DFT results

Experiment gives CuSeO3 (monoclinic, P21/c) an ordered moment of 0.73 μB (for Cu, 1.5 K, neutron diffraction).
Q: What does HSE03 give for CuSeO3 (P-1, triclinic) (remark: not the ground state)?
A: The largest spin moment on one atom is 0.746 μB.